First-principles data

1. Co4NiCu2 (R3m), (11-20) face, 3.7-Å-thick slab: r2SCAN+rVV10 workfunction 4.4 eV
2. cubic perovskite KTaO3: mBEEF average volume per atom 13 Å3/atom; vs experiment: volume 12.69 Å³/atom (298 K, diffraction)
3. Ca2Bi2O7 (Imma), Ge substituting for Bi (site 2 of 2), 1 out of 8: DFT-HSE06 substitution energy E_sub -1.0 eV
4. Ca2Pt7GaSi3 (I-4m2), La substituting for Ca, 1 out of 4: HISS electronic density of states near the Fermi level (within about 0.4 eV) 0.242 states/eV per atom
5. Zr2Ag2InSn3 (Fmmm): DFT (LDA) electronic density of states near the Fermi level (within about 0.4 eV) 0.474 states/eV per atom
6. CrMnFeGa (F-43m): DFT-r2SCAN electronic density of states near the Fermi level (within about 0.4 eV) 0.703 states/eV per atom
7. CaY2Cu (P4/mmm), (110) face, 12.4-Å-thick slab: DFT (LDA) (remark: doubtful: it includes the strain energy of another functional's geometry) specific surface energy 0.9 J m-2
8. TiV2Ir (Ama2), (110) face, 7.8-Å-thick slab: DFT-HSE06 calculated band gap 0.0 eV
9. SnN2 (Pa-3), (001) face, 5.1-Å-thick slab: DFT-r2SCAN specific surface energy 1.6 J m-2
10. Hf4C3N (P4/mmm): PET-MAD-S 1.6 (machine-learned potential) E_f -1.4 eV atom⁻¹
11. Y6ScGaN8 (R-3m), neutral Y-site vacancy (site 2 of 3), supercell of 48 atoms: DFT-PBEsol (remark: doubtful: the moment doesn't fit the electron count, so bands are partly filled on this k-mesh) calculated largest gap near EF 0.530 eV, calculated gap between the highest occupied and lowest unoccupied levels 0.000 eV
12. Cs10AgAuO4Te2 (I4/mmm): DFT-HSE06 (remark: doubtful: it includes the strain energy of another functional's geometry) E_f -1.0 eV atom⁻¹
13. Li7VN4 (P42/nmc), neutral vanadium-site vacancy, 48-atom supercell, referenced to the pure elements: DFT-r2SCAN formation enthalpy 12.4 eV
14. NaLiTiTeO6 (R3): rMS-RPBEl calculated band gap 3.3 eV
15. RhPtPdSn (Pmmm), neutral Sn-on-Rh antisite, 32-atom cell, from the pure elements: DFT-PBEsol formation enthalpy -0.1 eV
16. HfGaS (P4/nmm): N12 electronic density of states near the Fermi level (within about 0.4 eV) 0.367 states/eV per atom
17. FePt2Ni6 (C2/m): DFT-PBEsol electronic density of states near the Fermi level (within about 0.2 eV) 1.186 states/eV per atom, spin polarisation near the Fermi level -52.04 %, highest spin magnetic moment among all atomic sites 2.864 Bohr magnetons
18. PtPd4Bi (C2/m): PET-MAD-S 1.6 (machine-learned potential) Voigt–Reuss–Hill shear modulus 31.47 GPa, isotropic Young's modulus in the Voigt–Reuss–Hill (VRH) scheme 88.23 GPa, isotropic Poisson ratio (VRH) 0.402, polycrystalline longitudinal sound velocity 3.718 km/s, aggregate shear-wave velocity VS 1.505 km/s, θD from the mean sound velocity 199.2 K
19. Ga8Te3SeS4 (P1), neutral Se self-interstitial, 32-atom supercell, referenced to the pure elements: PET-MAD-S 1.6+D3(BJ) (machine-learned potential) formation enthalpy 1.6 eV
20. SrCuNiF6 (C2), (100) face, 8.1-Å-thick slab: HISS IP 9.4 eV
21. LaY2In3 (P4/mmm), Al substituting for In (14-fold site), 1 in 12: DFT-r2SCAN substitution energy E_sub 0.4 eV
22. Ba2Sr2Cu (P4/mmm), neutral Sr-on-Ba antisite (14-fold site), 30-atom cell: DFT-r2SCAN electronic density of states near the Fermi level (within about 0.4 eV) 1.054 states/eV per atom
23. SrZrCu10 (Pmmm), neutral H at an interstitial site, 24-atom supercell, referenced to the pure elements: PET-OMAD-S (machine-learned potential) formation enthalpy -0.4 eV
24. Sc6RuP2 (P-62m): DFT-r2SCAN average volume per atom 19 Å3/atom